When Ba3In2O6 [I4/mmm] is calculated with optB88-vdW, the mh* (harmonic average over directions) is 1.003 mₑ.
We ran rVV10 on C23H11F5O2S2 [P-1] (pressure: 2 GPa) and found that its mean atomic volume is 9.5 Å3/atom. Experiment gives C23H11F5O2S2 (P-1) at ambient pressure a volume of 11.21 Å³/atom (293 K, diffraction).